Computed values

Calculations on KSm3Ni2Cu6Si6As2 (P-4m2) with r²SCAN yield a volume of 17 Å³/atom.

Calculations on Ba2CaMoO6 (Fm-3m, no. 225) with r²SCAN yield a volume of 15 Å³/atom. In the lab, it shows a volume of 14.71 Å³/atom (diffraction).

With r²SCAN, we obtain for Rb3Ta3W13S32 (P-6, no. 174) a volume of 25 Å³/atom.

With r²SCAN, we obtain for GaSiHS (Pnma, no. 62) a volume of 18 Å³/atom.